First-principles data

Crystal  Symmetry  System  Functional  Remark  Result  experiment
Pb2Mg2SSe3  P3m1  -  GLLB-SC  -  electron effective mass 0.52 electron masses  -
ordered Mg0.5Cd0.5Se  P3m1  -  PBEsol  -  volume 27.2 Å³ per atom  -
RhC6N6H3  P-31m  -  MGGAC  doubtful  electron effective mass 2.11 electron masses  -
K2PdF3Cl  Amm2  -  PBEsol  doubtful  electron effective mass 1.63 electron masses  -
Ba3Nb2HfO9  P-3m1  -  MS-B86bl  -  calculated band gap 0.00 eV  -
Mg2AgAlTe4  I-42m  -  r2SCAN  -  bulk modulus 42 GPa  -
VFe8  I4/mmm  +1.5% biaxial strain in the (001) plane  MACE-MPA-0 (machine-learned potential)  -  volume 12.1 Å³ per atom  -
AuTaF6  P4_2/mcm  -  PBEsol  -  electron effective mass 0.67 electron masses  -
Tl2SbBi  F-43m  -  r2SCAN  -  formation energy 0.13 eV per atom  -
ordered Cd0.25Hg0.75Te  I-42m  (100) biaxial strain, ε = +2%  vdW-DF3-opt1  -  calculated band gap 0.00 eV  -
Co6AlGa  P4/mmm  -0.75% biaxial strain in the (110) plane  r2SCAN  -  magnetic moment 1.18 μB per atom  -
ZrV2Se4Te2  P3m1  ISPIN = 1  HSE06  -  calculated band gap 0.00 eV  -
Ru7Rh2Ni  P3m1  -  MACE-MPA-0 (machine-learned potential)  -  volume 13.7 Å³ per atom  -
GaSnBi  I4mm  (100) biaxial strain, ε = -1%  mBEEF  -  calculated band gap 0.00 eV  -
AgCu2Cl4  P-42m  1 GPa  PET-MAD-S 1.6 (machine-learned potential)  -  volume 22.7 Å³ per atom  -
La2YAg  I4/mmm  -  HSE06  -  density of states within about 0.2 eV of the Fermi level 0.863 states/eV per atom  -
Sr4AuZn3  Pmm2  -3% biaxial strain in the (001) plane  r2SCAN  -  density of states within about 0.2 eV of the Fermi level 0.721 states/eV per atom; mean in-plane stress, positive in tension -1.196 GPa  -
Zn3Be2S4Se  I-4m2  -  SevenNet-l3i5+D3(BJ) (machine-learned potential)  -  elastic constant C44 49.57 GPa; Poisson's ratio (Hill average) 0.307; longitudinal speed of sound in a polycrystal 5.740 km/s; transverse speed of sound in a polycrystal 3.027 km/s; elastic Debye temperature 386.1 K  -
ZnAl4As4S  R3m  ε_biax = -3.6% in the (0001) plane, all other strains zero  r2SCAN  -  hole mass (harmonic mean over directions) 0.358 m_e; energy relative to the unstrained cell 36.36 meV/atom; mean in-plane stress, positive in tension -7.828 GPa  -
ZrTi2MoZn2  Cmmm  -  r2SCAN  -  calculated band gap 0.00 eV  -
HfGeSi2O8  P3  -  HSE06@PBE  -  calculated smallest direct gap 6.468 eV  -
Cs2KIrO6  Fm-3m  -  r2SCAN  -  calculated band gap 0.65 eV  -
K2CdSnI6  R3  -  r2SCAN  -  elastic constant C13 14.38 GPa; elastic constant C33 20.91 GPa; elastic constant C44 5.39 GPa; Poisson's ratio (Hill average) 0.375; longitudinal speed of sound in a polycrystal 2.472 km/s; transverse speed of sound in a polycrystal 1.105 km/s  -
MnIn2  P4/mmm  -  optPBE-vdW  -  volume 21.8 Å³ per atom  -
Hf5FeAg4  P4/mmm  -  MACE-MPA-0 (machine-learned potential)  -  formation energy -0.02 eV per atom  -
RhTeBr  C2/m  -  PET-OMat-S+D3(BJ) (machine-learned potential)  -  shear modulus (Hill average) 21.03 GPa; Young's modulus (Hill average) 53.79 GPa; Poisson's ratio (Hill average) 0.279  -
carbon dioxide (CO2)  P4_2/mnm  2 GPa  r²SCAN+D3(BJ)  -  volume 12.2 Å³ per atom  CO2 (Pa-3) at ambient pressure: volume 14.82 Å³/atom (150 K, diffraction)
TiAlBr6  R-3  -  PET-OMat-S (machine-learned potential)  -  volume 26.9 Å³ per atom  -
sodium hydroselenide (NaHSe)  P2_1/m  -  BEEF-vdW  -  volume 20.2 Å³ per atom  -
Ni4Al  I4/m  -  HSE06  doubtful: it includes the strain energy of another functional's geometry  formation energy -0.23 eV per atom  -
Sc2RuAu  Fm-3m  using the Sc2RuPd cell parameters  PBEsol  -  bulk modulus 172 GPa  -
In4Al3Sb7  R3m  R3m order with 29% unlike pairs  HLE16  doubtful: the gap is so narrow that the bands may be inverted  electron effective mass 0.02 electron masses  -